- AgAuIn2Se4 (#82): PBEsol (remark: without LO-TO splitting) highest phonon wavenumber at q = 0 (without LO–TO splitting) 202 1/cm
- RuAl5 (#47): PET-OMAD-S (machine-learned potential) (remark: without LO-TO splitting) highest phonon wavenumber at q = 0 (without LO–TO splitting) 428 1/cm
- MgY2Te4 (#166), using the MgBi2Te4 cell parameters: DD-RSH-CAM calculated direct band gap 2.818 eV
- Mg3Zn3Se5Te (P3m1): PBEsol (remark: without LO-TO splitting) highest phonon wavenumber at q = 0 (without LO–TO splitting) 322 1/cm
- RuTi (#166): AM05 mean density of states in a window of roughly ±0.4 eV centred on EF 0.282 states/eV per atom
- NbNi2 (Immm), +3.6% biaxial strain in the (001) plane, other dimensions held: PBEsol wavenumber of the lowest-lying optical phonon at the Brillouin zone centre (negative if imaginary) 145.2 1/cm
- MgCdSeS (Pmm2), -1.5% biaxial strain in the (001) plane: HSE06 lattice constant a 3.807 angstrom, length of lattice vector b 5.368 angstrom, c-axis lattice parameter 7.838 angstrom, density ρ 5.136 g/cm^3, mean nearest-neighbor separation 2.671 angstrom, shortest bond length from Se to its first coordination sphere 2.662 angstrom
- Ba2PdO4 (Cmmm): WC heat of formation -1.80 eV atom⁻¹
- SC16 gallium monoarsenide (#205): PET-MAD-S 1.6+D3(BJ) (machine-learned potential) mean atomic volume 20.7 Å3/atom; vs observed: GaAs (F-43m): volume 22.59 Å³/atom (diffraction)
- Ca3Al2As4 (#15), +2.4% equibiaxial strain in (010): PBEsol mean atomic volume 24.5 Å3/atom
- CaBiBO4 (#12): r²SCAN (remark: without LO-TO splitting) highest phonon wavenumber at q = 0 (without LO–TO splitting) 1360 1/cm
- ordered Cd0.5Zn0.5S (#115), +0.8% axial strain in the [001] direction: MS1 mean atomic volume 22.6 Å3/atom
- ZrNi4Au (#216): PBEsol wavenumber of the lowest-lying optical phonon at the Brillouin zone centre (negative if imaginary) 125.8 1/cm
- ordered KIn0.5Ga0.5H2 (#38): HISS calculated electronic band gap 1.93 eV
- BaMn2Sb2 (#139): HSE06 (remark: not the ground state; doubtful: it relaxed to a cell whose proportions differ from the given one's by over 8%) mean atomic volume 29.7 Å3/atom
- RuPt3 (#47): PBEsol (remark: doubtful) avg. Fermi velocity vF 3.424 10⁵ m/s